KLi4NbO5 in No. 2 was studied in GGA-PBEsol, where its a equals 5.762 Å, its unit cell dimension b equals 5.891 Å, its lattice constant c equals 8.177 Å, its ρ equals 3.351 g cm⁻³, its average nearest-neighbor distance equals 1.985 Å and its shortest Li nearest-neighbour distance equals 1.885 Å. As measured, it has a = 8.169, b = 5.922, c = 5.897 Å (single crystal, X-ray diffraction, on the paper's own axes).
Hf5ZrN6 in No. 10 was studied in GGA-PBEsol, where its a equals 5.513 Å, its unit cell dimension b equals 3.181 Å, its lattice constant c equals 7.801 Å, its ρ equals 12.96 g cm⁻³, its average nearest-neighbor distance equals 2.236 Å and its angle between the a and c axes of the conventional cell equals 90.01 deg.